Calculations on AgNbHf (I4mm, tetragonal) with PBEsol+DMFT yield a computed Eg of 0.00 eV. Calculations on GeBi2Te4 (R-3m, rhombohedral) (-1% (10-10) biaxial strain) with vdW-DF-C09 yield a computed Eg of 0.35 eV. Experimentally, unstrained GeBi2Te4 (R-3m) has a band gap of 0.2 eV (0 K). Calculations on AlCu2Co3 (C2/m, monoclinic) with PBEsol yield a computed Eg of 0.00 eV. Calculations on PtFe5Mn2 (Imm2, orthorhombic) with PBEsol (remark: not the ground state) yield a computed Eg of 0.00 eV. With SOGGA, we obtain for In3Cd2ZnMn (C2/m, monoclinic) a computed Eg of 0.00 eV. With LDA, we obtain for Cs2Cu2CrTe4 (C2/m) a computed Eg of 0.00 eV. Calculations on NiSeO3 (Pnma) (-4.5% biaxial strain in the (001) plane) with PBEsol (remark: not the ground state) yield a computed Eg of 0.47 eV. Calculations on CrAgLiO4 (I-4, tetragonal) (under uniaxial strain of +3.6% in the [001] direction) with WC yield a computed Eg of 1.60 eV. Calculations on CdAgCsTe2 (I-4m2, tetragonal) with RS-DDH yield a computed Eg of 1.82 eV. Calculations on BaLaFeTaO6 (I-4) (-0.8% uniaxial strain along [100]) with r2SCAN-L yield a computed Eg of 0.00 eV. Calculations on Au9In4 (P-43m) (+3% biaxial strain in the (001) plane) with HSE06 yield a computed Eg of 0.00 eV. Calculations on WNbCN (Pm, monoclinic) (-1.5% (001) biaxial strain) with r2SCAN yield a computed Eg of 0.00 eV. Calculations on delta-potassium hexafluoroaluminate (under biaxial strain of +2% in the (001) plane, other dimensions fixed) with HSEsol yield a computed Eg of 8.21 eV. Calculations on Ru6Nb2Ta3Cu (P4mm, tetragonal) with HSE06 yield a computed Eg of 0.00 eV. With HSE06, we obtain for Sr2IrO4 (P4/mmm) (-1% biaxial strain in the (100) plane) a computed Eg of 1.99 eV. In experiments on unstrained Sr2IrO4 (layered perovskite, K2NiF4 type, I41/acd), the band gap is 0.7 eV (77 K, scanning tunnelling spectroscopy). With HSE06, we obtain for ZnLi2GeSe4 (I-42m, tetragonal) a computed Eg of 2.32 eV. In experiments on ZnLi2GeSe4 (monoclinic, Pc), the band gap is 1.86 eV. With HSE06, we obtain for ordered TaTe1.25S0.75 (Cm, monoclinic) a computed Eg of 0.00 eV. With WC, we obtain for VKCs2Br6 (Fm-3m, cubic) (without spin polarization) a computed Eg of 0.00 eV. Calculations on HfZrTiWS8 (P2/m) with r2SCAN+rVV10 yield a computed Eg of 0.00 eV. Calculations on Cu3RuNi (Imm2, orthorhombic) (shear strain of +1.12% between the [010] and [100] directions) with HSE06 yield a computed Eg of 0.00 eV. Calculations on Ti4ZnSiC2 (P-6m2) with AM05 yield a computed Eg of 0.00 eV. With PBEsol, we obtain for ordered Nb3In0.5Ga0.5 (Pm-3, cubic) (under uniaxial strain of +1.2% in the [111] direction) a computed Eg of 0.00 eV. With HSE06, we obtain for PbGaLaCa (Amm2, orthorhombic) a computed Eg of 0.00 eV. With TASK, we obtain for C7BrF4N (Pna21) (at 2 GPa) a computed Eg of 3.76 eV.